Calculated properties

crystal & symmetry & case & method & calculated lowest direct band-gap energy E$_{dir}$ [eV] & measured \\
\hline
greenockite (cadmium(II) sulfide) & - & -1% biaxial strain in the (10-10) plane & LDA (VWN) & 0.936 & unstrained CdS (P63mc): band gap 2.42 eV (bulk) \\
Rb$_3$SbBr$_6$ & #225 & at 3 GPa & SCAN & 3.032 & - \\
ZnInAsS & R3m & on the lattice of CdInAsS & B1WC & 0.592 & - \\
ordered ScIn$_{0.5}$Ga$_{0.5}$O$_3$ & #146 & +0.75% uniaxial strain along [11-20] & HSE06 hybrid DFT & 4.871 & - \\
Pb$_7$Se$_5$Te$_2$ & #160 & - & vdW-DF-C09 & 1.150 & - \\
Be$_3$Zn$_3$S$_4$Te$_2$ & #156 & +1.5% biaxial strain in the (0001) plane & GLLB-SC & 2.270 & - \\
LiAgIn2Se4 & I-4 & +2% biaxial strain in the (100) plane & TASK & 1.915 & - \\
magnesium antimonate (MgSb$_2$O$_6$) & #162 & - & vdW-DF2 & 1.587 & MgSb2O6 (P42/mnm): band gap 4.05 eV (powder, UV-vis diffuse reflectance) \\